Simulation summary

At the SevenNet-0+D3(BJ) (machine-learned potential) level, ZrSrO2I2 (#99) shows a Hill shear modulus of 23.24 GPa, a Hill Young's modulus EH of 57.95 GPa, an elastic stiffness constant C11 of 121.8 GPa, an elastic stiffness constant C12 of 33.27 GPa, an elastic stiffness constant C13 of 17.11 GPa and an elastic stiffness constant C33 of 34.28 GPa.

According to PET-OMat-S (machine-learned potential), CoPdNi6 (P4/mmm) has a Hill shear modulus of 86.99 GPa, a Hill Young's modulus EH of 227.1 GPa, an elastic stiffness constant C11 of 264.8 GPa, an elastic stiffness constant C12 of 159.2 GPa, an elastic stiffness constant C13 of 158.9 GPa and an elastic stiffness constant C33 of 268.0 GPa.

At the PET-OMat-S (machine-learned potential) level, Sn5SSe2Te2 (#8) shows a Hill shear modulus of 15.83 GPa, a Hill Young's modulus EH of 40.29 GPa, a Poisson's ratio (Hill) of 0.273, a longitudinal sound velocity vl (polycrystalline) of 2.945 km/s, a shear sound speed (polycrystalline) of 1.646 km/s and an elastic-constant Debye temperature TD of 176.5 K.

At the r²SCAN level, fluorite-type SnO2 shows a Hill shear modulus of 68.28 GPa, a Hill Young's modulus EH of 186.2 GPa, an elastic stiffness constant C11 of 553.4 GPa, an elastic stiffness constant C12 of 63.74 GPa and an elastic stiffness constant C44 of 17.64 GPa. Experiment gives SnO2 (P42/mnm) a Young's modulus of 236 GPa (298 K). Experiment gives SnO2 (cassiterite (rutile structure), P42/mnm) a shear modulus of 101.8 GPa (298 K, isotropic average).

At the SevenNet-0 (machine-learned potential) level, NiPd2PtSi4 (#6) shows a Hill shear modulus of 32.62 GPa and a Hill Young's modulus EH of 91.04 GPa.

At the SevenNet-l3i5+D3(BJ) (machine-learned potential) level, SnCu2GeO6 (#146) shows a Hill shear modulus of 47.34 GPa, a Hill Young's modulus EH of 131.2 GPa, an elastic stiffness constant C11 of 288.6 GPa, an elastic stiffness constant C12 of 175.8 GPa, an elastic stiffness constant C13 of 138.2 GPa and an elastic stiffness constant C33 of 249.3 GPa.

At the GGA-PBEsol level, GaSb-I shows a Hill shear modulus of 30.37 GPa, a Hill Young's modulus EH of 75.93 GPa, an elastic stiffness constant C11 of 79.69 GPa, an elastic stiffness constant C12 of 36.08 GPa, an elastic stiffness constant C44 of 37.92 GPa and a Poisson's ratio (Hill) of 0.250. Measurements on it find a shear modulus of 35.4 GPa (zincblende, isotropic polycrystal average), a Young's modulus of 76 GPa (cubic, 298 K), a C11 of 88.39 GPa (298 K, ultrasonic wave velocities), a C12 of 40.4 GPa (ZnS type, single crystal, adiabatic), a C44 of 43.24 GPa (single crystal, 293 K, ultrasonic) and a Poisson's ratio of 0.3 (sphalerite).

At the GGA-PBE level, InN (#216) shows a Hill shear modulus of 52.69 GPa, a Hill Young's modulus EH of 138.4 GPa, an energy relative to wurtzite of 9.64 meV/atom, a Poisson's ratio (Hill) of 0.314, an empirical-model Hv of 7.956 GPa and a longitudinal sound velocity vl (polycrystalline) of 5.386 km/s. As measured, InN (wurtzite, P63mc) has a Knoop hardness of 1140 kgf/mm², or 11.18 GPa.

According to PET-MAD-S 1.6 (machine-learned potential), Ga6PAs2Sb3 (#6) has a Hill shear modulus of 35.90 GPa and a Hill Young's modulus EH of 89.12 GPa.

At the Vashishta (force field) level, zinc-blende InP (F-43m) shows a Hill shear modulus of 30.30 GPa, a Hill Young's modulus EH of 79.76 GPa, an elastic stiffness constant C11 of 102.2 GPa, an elastic stiffness constant C12 of 57.35 GPa, an elastic stiffness constant C44 of 37.07 GPa and a Poisson's ratio (Hill) of 0.316. Experiment gives it a shear modulus of 34 GPa, a Young's modulus of 89 GPa, a C11 of 102.2 GPa (single crystal, 298 K), a C12 of 56.1 GPa (298 K), a C44 of 46 GPa and a Poisson's ratio of 0.292 (isotropic average of measured elastic constants).

According to PET-OMAD-S (machine-learned potential), Ru4CSi3 (R3) has a Hill shear modulus of 90.16 GPa, a Hill Young's modulus EH of 237.9 GPa, an elastic stiffness constant C11 of 355.8 GPa, an elastic stiffness constant C12 of 160.6 GPa, an elastic stiffness constant C13 of 132.0 GPa and an elastic stiffness constant C33 of 411.4 GPa.

At the PET-OMat-S (machine-learned potential) level, Ta2Nb2WC5 (Imm2) shows a Hill shear modulus of 166.7 GPa and a Hill Young's modulus EH of 425.1 GPa.

According to PET-MAD-S 1.6 (machine-learned potential), VNbTaN3 (#187) (P-6m2-type order, 14% pairs of dissimilar atoms) has a Hill shear modulus of 228.8 GPa, a Hill Young's modulus EH of 543.0 GPa, a highest Γ-point phonon frequency of the simulation cell of 750.0 cm^-1, an energy per atom referenced to the P3m1 atomic arrangement of -1.183 meV/atom, a Poisson's ratio (Hill) of 0.186 and a longitudinal sound velocity vl (polycrystalline) of 7.697 km/s.

At the MACE-MPA-0 (machine-learned potential) level, Cu2STe (#8) (remark: doubtful) shows a Hill shear modulus of 11.90 GPa, a Hill Young's modulus EH of 33.45 GPa, a highest Γ-point phonon frequency of the simulation cell of 289.3 cm^-1, a Poisson's ratio (Hill) of 0.406, a longitudinal sound velocity vl (polycrystalline) of 3.674 km/s and a shear sound speed (polycrystalline) of 1.460 km/s.

At the PET-OMat-S (machine-learned potential) level, B2 MnNi (#221) shows a Hill shear modulus of 49.28 GPa, a Hill Young's modulus EH of 134.2 GPa, an elastic stiffness constant C11 of 184.1 GPa, an elastic stiffness constant C12 of 151.1 GPa, an elastic stiffness constant C44 of 98.37 GPa and a Poisson's ratio (Hill) of 0.362.

According to LAK, cubic perovskite ZrPbO3 has a Hill shear modulus of 83.88 GPa, a Hill Young's modulus EH of 214.9 GPa, an elastic stiffness constant C11 of 307.2 GPa, an elastic stiffness constant C12 of 92.03 GPa and an elastic stiffness constant C44 of 70.96 GPa. As measured, ZrPbO3 (Pm-3m) has a C11 of 180.3 GPa (cubic perovskite, single crystal, paraelectric phase, softened close to the antiferroelectric transition temperature, Brillouin light scattering) and a C44 of 71.3 GPa (cubic perovskite, single crystal, paraelectric phase, about 151 K above the antiferroelectric transition, Brillouin light scattering).

At the SevenNet-l3i5 (machine-learned potential) level, Zn3PAs (#187) shows a Hill shear modulus of 22.12 GPa, a Hill Young's modulus EH of 59.85 GPa, an elastic stiffness constant C11 of 109.4 GPa, an elastic stiffness constant C12 of 62.76 GPa, an elastic stiffness constant C13 of 32.44 GPa and an elastic stiffness constant C33 of 135.1 GPa.

According to GFN1-xTB (tight binding), HfSi4C5 (#119) (remark: doubtful: the cell is unstable against strain in DFT) has a Hill shear modulus of 58.11 GPa, a Hill Young's modulus EH of 156.8 GPa, an elastic stiffness constant C11 of 351.5 GPa, an elastic stiffness constant C12 of 58.72 GPa, an elastic stiffness constant C13 of 122.4 GPa and an elastic stiffness constant C33 of 256.2 GPa.

At the SevenNet-0 (machine-learned potential) level, Hf2SnSiO8 (I-4m2) shows a Hill shear modulus of 61.55 GPa, a Hill Young's modulus EH of 167.1 GPa, an elastic stiffness constant C11 of 314.1 GPa, an elastic stiffness constant C12 of 119.7 GPa, an elastic stiffness constant C13 of 125.3 GPa and an elastic stiffness constant C33 of 401.1 GPa.

According to GFN1-xTB (tight binding), 2H-WS2 (remark: doubtful: it relaxed to a cell whose proportions differ from the given one's by over 8%) has a Hill shear modulus of 36.81 GPa, a Hill Young's modulus EH of 92.50 GPa, an elastic stiffness constant C11 of 204.8 GPa, an elastic stiffness constant C12 of 40.02 GPa and an elastic stiffness constant C13 of 15.22 GPa. In experiments on WS2 (P63/mmc), the Young's modulus is 302.4 GPa (monolayer).

At the GGA-PBE level, SnPb2Se3 (#164) (in the Pb2SnS3 lattice) (remark: doubtful) shows a Hill shear modulus of 33.71 GPa, a Hill Young's modulus EH of 87.50 GPa, an elastic stiffness constant C11 of 116.2 GPa, an elastic stiffness constant C12 of 38.74 GPa, an elastic stiffness constant C13 of 61.14 GPa and an elastic stiffness constant C33 of 94.19 GPa.

At the PET-OMat-S (machine-learned potential) level, AlGa2P2As (#156) shows a Hill shear modulus of 45.00 GPa, a Hill Young's modulus EH of 111.7 GPa, an elastic stiffness constant C11 of 138.8 GPa, an elastic stiffness constant C12 of 42.47 GPa, an elastic stiffness constant C13 of 33.27 GPa and an elastic stiffness constant C33 of 149.9 GPa.

At the PET-MAD-S 1.6 (machine-learned potential) level, VTa3S10 (#81) shows a Hill shear modulus of 21.83 GPa, a Hill Young's modulus EH of 53.14 GPa, an elastic stiffness constant C11 of 83.94 GPa, an elastic stiffness constant C12 of 20.52 GPa, an elastic stiffness constant C13 of 19.70 GPa and an elastic stiffness constant C33 of 29.70 GPa.

According to PET-OMat-S+D3(BJ) (machine-learned potential), TiPbBr6 (#146) has a Hill shear modulus of 6.19 GPa, a Hill Young's modulus EH of 15.98 GPa, an elastic stiffness constant C11 of 23.89 GPa, an elastic stiffness constant C12 of 12.59 GPa, an elastic stiffness constant C13 of 5.67 GPa and an elastic stiffness constant C33 of 20.33 GPa.

At the GFN1-xTB (tight binding) level, Al2Ga3P3As2 (#160) shows a Hill shear modulus of 34.29 GPa, a Hill Young's modulus EH of 87.43 GPa, an elastic stiffness constant C11 of 117.2 GPa, an elastic stiffness constant C12 of 43.38 GPa, an elastic stiffness constant C13 of 34.71 GPa and an elastic stiffness constant C33 of 122.9 GPa.

At the SevenNet-0 (machine-learned potential) level, ScLiO2 (#62) shows a Hill shear modulus of 40.31 GPa, a Hill Young's modulus EH of 104.9 GPa, a Poisson's ratio (Hill) of 0.301, a longitudinal sound velocity vl (polycrystalline) of 6.989 km/s, a shear sound speed (polycrystalline) of 3.731 km/s and an elastic-constant Debye temperature TD of 541.6 K.

At the GGA-PBEsol level, wurtzite InAs (P63mc) (remark: doubtful) shows a Hill shear modulus of 24.81 GPa, a Hill Young's modulus EH of 64.78 GPa, an elastic stiffness constant C11 of 90.73 GPa, an elastic stiffness constant C12 of 43.52 GPa, an elastic stiffness constant C13 of 30.50 GPa and an elastic stiffness constant C33 of 108.7 GPa. When InAs (F-43m) is measured, the shear modulus is 29.5 GPa (isotropic average of measured elastic constants) and the Young's modulus is 74 GPa.

According to GGA-PBEsol, GaInAs2 (#115) (in the InGaSb2 lattice) (remark: doubtful) has a Hill shear modulus of 23.24 GPa, a Hill Young's modulus EH of 48.22 GPa, an elastic stiffness constant C11 of 49.91 GPa, an elastic stiffness constant C12 of -2.33 GPa, an elastic stiffness constant C13 of 3.94 GPa and an elastic stiffness constant C33 of 45.51 GPa.

According to PET-OMat-S+D3(BJ) (machine-learned potential), In2SeS (#160) has a Hill shear modulus of 13.92 GPa, a Hill Young's modulus EH of 36.03 GPa, an elastic stiffness constant C11 of 74.17 GPa, an elastic stiffness constant C12 of 22.48 GPa, an elastic stiffness constant C13 of 13.28 GPa and an elastic stiffness constant C33 of 35.88 GPa.

At the PET-OMat-S (machine-learned potential) level, Pt3Pd (#221) shows a Hill shear modulus of 41.69 GPa, a Hill Young's modulus EH of 117.8 GPa, an elastic stiffness constant C11 of 251.8 GPa, an elastic stiffness constant C12 of 211.1 GPa, an elastic stiffness constant C44 of 67.03 GPa and a Poisson's ratio (Hill) of 0.413.

At the MACE-MPA-0 (machine-learned potential) level, MoNbTi2S8 (#12) shows a Hill shear modulus of 24.60 GPa and a Hill Young's modulus EH of 63.98 GPa.

According to PET-OMat-S (machine-learned potential), Pb5Sn6Si (#1) has a Hill shear modulus of 13.54 GPa, a Hill Young's modulus EH of 35.43 GPa, a Poisson's ratio (Hill) of 0.308, a longitudinal sound velocity vl (polycrystalline) of 2.742 km/s, a shear sound speed (polycrystalline) of 1.444 km/s and an elastic-constant Debye temperature TD of 143.2 K.